[GGA-PBEsol] RuFe6 [C2/m], +1.5% uniaxial strain along [010]: longest distance from Ru to its first shell of neighbours = 2.857 Å, mean transverse strain = -0.413 %
[LDA] SrZrO3 (strontium zirconate) [P4mm, no. 99]: volume = 13.8 Å³/atom; vs measured: SrZrO3 (Pnma): volume = 13.79 Å³/atom (diffraction)
[r²SCAN] TiO2 (titanium dioxide) [P3221, no. 154], under uniaxial strain of +0.8% in the [1-100] direction: calculated band gap = 3.86 eV; vs measured: unstrained TiO2 (anatase, I41/amd): band gap = 3.21 eV
[GGA-PBEsol] Cd3HgZn2Te6 [P3m1, no. 156], pressure: 4.5 GPa: hole mass (harmonic mean over directions) = 0.140 m_e
[LDA] ordered Hf0.75Zr0.25O2 [P-4m2, no. 115], (110) biaxial strain, ε = -0.8%: lattice constant a = 3.528 Å, lattice constant c = 10.09 Å, density = 9.982 g/cm³, mean distance to the nearest neighbour = 2.058 Å, shortest distance from Hf to its first shell of neighbours = 2.055 Å, longest distance from Hf to its first shell of neighbours = 2.289 Å
[MEAM (force field)] MnFeNi2 [Pmmm], -1% biaxial strain in the (100) plane: energy relative to the unstrained cell = 2.195 meV/atom, mean in-plane stress, positive in tension = -3.045 GPa
[PET-OMat-S (machine-learned potential)] LiMnAs [P4/nmm], +1% uniaxial strain along [110]: energy relative to the unstrained cell = 0.676 meV/atom, uniaxial stress, positive in tension = 1.416 GPa
[GGA-PBE] TiSn3S7Te [R3m, no. 160], (0001) biaxial strain, ε = -1.5%: strain normal to the (0001) plane = 0.903 %
[LDA] Si7C3Ge4 [Imm2], at 5 GPa: volume = 14.8 Å³/atom
[r²SCAN] ordered In0.4Ga0.6Sb [Imm2, no. 44], under uniaxial strain of -3.6% in the [100] direction: energy relative to the unstrained cell = 10.17 meV/atom, uniaxial stress, positive in tension = -2.910 GPa
[GGA-PBEsol] GeBi2Te4 [I-4m2, no. 119]: volume = 32.4 Å³/atom; vs measured: GeBi2Te4 (R-3m): volume = 29.61 Å³/atom (diffraction)
[GGA-PBE] Ti2VPtSi4 [Pm, no. 6], pressure: 4 GPa: calculated band gap = 0.00 eV
[r²SCAN] CdF2 (cadmium fluoride), two-dimensional (2D) nanosheet, uniaxial Δa/a0 = +3.2%, with a the shortest lattice vector: calculated band gap = 4.53 eV
[GGA-PBE] SmFe9Hg4 [I4/mcm, no. 140]: energy of formation = 0.23 eV/atom
[BLYP+D3] beta-GaSe [P63/mmc], at 1.5 GPa (remark: doubtful: the gap is so narrow that the bands may be inverted): mean electron mass = 0.06 m_e; vs measured: GaSe (hexagonal, P63/mmc) at ambient pressure: electron mass = 1.6 m_e (along c)
[GGA-PBEsol] TiRuO4 [Pmn21, no. 31], under uniaxial strain of -1.5% in the [001] direction (remark: doubtful): density of states within about 0.4 eV of the Fermi level = 0.429 states/eV per atom, spin polarisation near the Fermi level = -4.86 %